Computed values

At the DFT-LDA level, B2NP (space group R3m) shows a mean atomic volume of 8.6 Å³ per atom.

At the DFT (PBEsol) level, GeFe2O4 (space group Fd-3m, No. 227) (nonmagnetic calculation) shows a theoretical band gap of 0.00 eV. Measurements on GeFe2O4 (spinel, Fd-3m) find an optical gap of 2.3 eV (single crystal, approximate, optical absorption edge).

According to GFN1-xTB (tight binding), Al4PAs3 (space group I-42m, No. 121) (remark: without LO-TO splitting) has a highest optical phonon frequency at Γ of 396 cm⁻¹.

According to DFT (PBEsol), HfSi5C6 (space group P3m1) (remark: without LO-TO splitting) has a highest optical phonon frequency at Γ of 900 cm⁻¹.

At the DFT (PBEsol) level, AlAuS2 (space group R3m, No. 160) shows a theoretical band gap of 0.00 eV.

At the DFT (r2SCAN) level, Pd6GeSi2 (space group P-62m, No. 189) shows a cell parameter a of 6.533 Å, a lattice parameter c of 3.534 Å, a ρ_calc of 9.754 g/cc, an avg. NN distance r_NN of 2.474 Å, a shortest Si nearest-neighbour distance of 2.399 Å and a maximum distance from Si to its first-shell neighbors of 2.673 Å.

According to DFT (r2SCAN), LiNa5S6 (space group Amm2, No. 38) (biaxial ε_∥ = -2.25%, (001) plane) has an electron effective mass m* of 0.35 m_0.

At the DFT (PBEsol) level, CrKCl3 (space group Pm-3m, No. 221) shows a heat of formation of -1.39 eV per atom. In experiments on CrKCl3 (phase not stated), the formation enthalpy is -203.7 kcal/mol.

According to PET-OMAD-S (machine-learned potential), Cd2SeTe (space group P3m1) (at 8 GPa) has a mean atomic volume of 27.3 Å³ per atom.

According to DFT (r2SCAN), SnCdLi2S4 (space group Pmn2_1, No. 31) (remark: without LO-TO splitting) has a highest optical phonon frequency at Γ of 396 cm⁻¹.

At the MACE-MPA-0 (machine-learned potential) level, AgSbSeTe (space group P3m1) (-1% biaxial strain in the (0001) plane) shows a strain energy per atom of 1.180 meV atom⁻¹ and a ⟨σ_∥⟩ (tension positive) of -0.702 GPa.

According to DFT (r2SCAN), BaSrNiAsO6 (space group F-43m) (remark: doubtful) has an electronic density of states near the Fermi level (within about 0.2 eV) of 0.159 states/eV per atom.

According to PBE+D3(BJ), Bi2Sb4Se2Te7 (space group Cm, No. 8) (biaxial ε_∥ = +3%, (100) plane) has a mean atomic volume of 32.5 Å³ per atom.

According to MEAM (force field), C14 Laves phase Fe2Nb (biaxial ε_∥ = -1%, (0001) plane) has a strain energy per atom of 2.234 meV atom⁻¹ and a ⟨σ_∥⟩ (tension positive) of -2.683 GPa.

At the rSCAN level, TaWCSi (space group R3m, No. 160) shows a theoretical band gap of 0.00 eV.

At the PBE+D3(BJ) level, CrI2 (chromous iodide) (space group P2_1, No. 4) (biaxial ε_∥ = +3%, (010) plane) shows a mean atomic volume of 32.6 Å³ per atom. In experiments on unstrained CrI2 (Cmc21), the volume is 33.43 Å³/atom (diffraction).

At the PET-MAD-S 1.6 (machine-learned potential) level, BeKN (space group Cmce, No. 64) shows a mean atomic volume of 13.4 Å³ per atom.

According to DFT-LDA, Pb2SSe (space group P4mm, No. 99) has a mean atomic volume of 25.9 Å³ per atom.

According to rigid-ion Morse (force field), TiMgGeO5 (space group Amm2, No. 38) has a Hill-averaged shear modulus G_H of 81.06 GPa, a Hill Young's modulus E_H of 209.9 GPa, a polycrystalline Poisson's ratio ν (Hill average) of 0.295, a speed of sound (longitudinal, polycrystalline) of 8.178 km s⁻¹, an isotropic aggregate V_S of 4.410 km s⁻¹ and a θ_D from the mean sound velocity of 655.1 K.

At the SevenNet-0 (machine-learned potential) level, B11 CuTi shows a mean atomic volume of 14.4 Å³ per atom. In experiments on CuTi (P4/nmm), the volume is 14.22 Å³/atom (diffraction).

According to rev-vdW-DF2, Mo2W2SeTe7 (space group P3m1, No. 156) (biaxial ε_∥ = -1%, (0001) plane) has a strain energy per atom of 2.695 meV atom⁻¹ and a ⟨σ_∥⟩ (tension positive) of -1.630 GPa.

According to TPSS, Al5CuNi4 (space group P4/m, No. 83) (remark: doubtful: the average over energy may be far from the value at the Fermi level itself, and can even change the other way) has an electronic density of states near the Fermi level (within about 0.2 eV) of 0.346 states/eV per atom.

According to revPBE, PbLi2GeS4 (space group I-4, No. 82) (using the Li2PbGeSe4 cell parameters) has a theoretical band gap of 1.58 eV. In experiments on unstrained PbLi2GeS4 (I-42m), the band gap is 2.41 eV.

At the DFT (r2SCAN) level, Co2B (dicobalt boride) (space group I4/mcm, No. 140) shows a theoretical band gap of 0.00 eV. In experiments on it, the band gap is 0 eV (a metal, no gap).

According to rev-vdW-DF2, ReMoS2Se2 (space group P-6m2, No. 187) (uniaxial [11-20] strain of +1.5%, laterally clamped) has an electronic density of states near the Fermi level (within about 0.2 eV) of 0.424 states/eV per atom.

According to MACE-MPA-0 (machine-learned potential), Ag (metallic silver) ([110] axis strained uniaxially by +1.5%) has a strain energy per atom of 0.816 meV atom⁻¹ and an applied uniaxial stress (σ > 0 for tension) of 0.919 GPa.

According to DFT (PBEsol), VN (vanadium(III) nitride) (space group Fm-3m, No. 225) has a N(E_F) of 0.854 states/eV per atom, an average band velocity magnitude at E_F of 4.595 10⁵ m/s, a Hill-averaged shear modulus G_H of 178.4 GPa, a Hill Young's modulus E_H of 456.6 GPa, an elastic modulus C11 of 696.6 GPa and an elastic modulus C12 of 170.1 GPa. Experimentally, it has a shear modulus of 159 GPa (isotropic average) and a Young's modulus of 357 GPa (NaCl type). Experimentally, VN (Fm-3m) has a C12 of 135 GPa (film, line-focus acoustic microscopy). Experimentally, VN (cubic, Fm-3m) has a C11 of 530 GPa (epitaxial single-crystal film on MgO(001), 1.2 um thick, SAW velocity directional variation).

According to DFT (PBEsol), La2Sb (space group I4/mmm) (+1.6% biaxial strain in the (001) plane) has a cell parameter a of 4.646 Å, a lattice parameter c of 17.83 Å, a ρ_calc of 6.897 g/cc, an avg. NN distance r_NN of 3.285 Å, a shortest Sb nearest-neighbour distance of 3.285 Å and a maximum distance from Sb to its first-shell neighbors of 3.379 Å. Experiment gives unstrained La2Sb (I4/mmm) a = 4.629, c = 18.098 Å (diffraction) and a density of 6.87 g/cm³ (298 K, X-ray density).

At the DFT (PBEsol) level, a 2D form of TlGaTe2 (thallium gallium ditelluride) (uniaxial strain of +1.5% in the sheet plane, transverse to the shortest primitive vector, no Poisson relaxation) shows an avg. NN distance r_NN of 2.697 Å, a thickness t measured between outermost atomic centres of 5.299 Å, a shortest Te nearest-neighbour distance of 2.714 Å and a maximum distance from Te to its first-shell neighbors of 2.858 Å.

According to DFT-LDA, WAs (space group I4_1md, No. 109) has a heat of formation of 0.08 eV per atom.

At the DFT (PBEsol) level, Ni4PtCo4Fe3 (space group Pmm2, No. 25) shows an electronic density of states near the Fermi level (within about 0.4 eV) of 0.887 states/eV per atom, a spin polarization around the Fermi energy of -40.87 % and a largest on-site spin moment of 2.742 μ_B.

At the SCAN level, a 2D form of Ni2CdCl6 (remark: doubtful: it includes the strain energy of another functional's geometry) shows a heat of formation of -1.17 eV per atom.